Simulation summary

Crystal	Space group	experimental value	Functional	Cell volume per atom [A^3/atom]
Ta$_4$Nb$_3$WIr$_2$	No. 38	-	MACE-MPA-0 (machine-learned potential)	17.1
Hf$_2$Nb$_4$C$_3$	No. 12	-	DFT-HSE06	14.6
MgTiCuIn	P4mm	-	DFT-r2SCAN	17.5
WV$_2$O$_6$	No. 136	volume = 10.54 Å³/atom (diffraction)	MACE-MPA-0 (machine-learned potential)	11.3